Crystal & Space group & Case & Theory & Remark & Result & measured \\
\hline
ordered CoGe$_{0.5}$Si$_{0.5}$ & Pmn2$_{1}$, orthorhombic & - & PBE & - & volume per atom 12.4 Å^3/atom & - \\
PtCo$_{3}$CuAl$_{3}$ & P4mm, tetragonal & - & PET-OMat-S (machine-learned potential) & - & C44 124.2 GPa; Poisson's ratio (Voigt–Reuss–Hill average) 0.305; polycrystalline longitudinal sound velocity 5.643 km s⁻¹; isotropic aggregate V$_{S}$ 2.990 km s⁻¹; Debye temperature derived from elastic moduli 432.2 K & - \\
Ti$_{3}$SiO$_{8}$ & C2/m, monoclinic & ε$_{biax}$ = +2% in the (001) plane & GFN1-xTB (tight binding) & - & volume per atom 9.1 Å^3/atom & - \\
ZrTi$_{5}$N$_{6}$ & C2/m, monoclinic & ε$_{biax}$ = -2% in the (001) plane & r2SCAN & - & volume per atom 9.7 Å^3/atom & - \\
PbSrHfNbO$_{6}$ & F-43m, cubic & ε$_{biax}$ = -1% in the (001) plane & PBEsol & - & volume per atom 13.2 Å^3/atom & - \\
CoAg2Cu5 & P3m1 & -1.5% uniaxial strain along [1-100] & PBE & - & total magnetic moment per atom 0.20 μ_B/atom & - \\
Sn$_{2}$SiGeO$_{8}$ & P1, triclinic & ε$_{biax}$ = +0.8% in the (010) plane & PBEsol & - & theoretical E$_{gap}$ 2.58 eV & - \\
Mn$_{2}$Pd$_{3}$Ag$_{3}$ & I4mm, tetragonal & -1.5% [001] uniaxial strain & PBE & - & average lateral strain 0.599 % & - \\
NaLaHf$_{2}$O$_{6}$ & P4/mmm, tetragonal & - & r2SCAN & doubtful & electron effective mass m* 1.28 m₀ & - \\
wurtzite zinc(II) selenide & - & -0.8% [0001] uniaxial strain & LDA & - & volume per atom 21.6 Å^3/atom & unstrained ZnSe (P63mc): volume = 22.39 Å³/atom (diffraction) \\
TiSnS4 & - & sheet, +1.5% uniaxial strain along a shortest lattice vector & PBE & - & strain energy 1.333 meV per atom; uniaxial membrane stress (negative in compression) 0.941 N/m & - \\
RbBi2 & Fd-3m & - & r2SCAN+D4 & - & volume per atom 36.9 Å^3/atom & - \\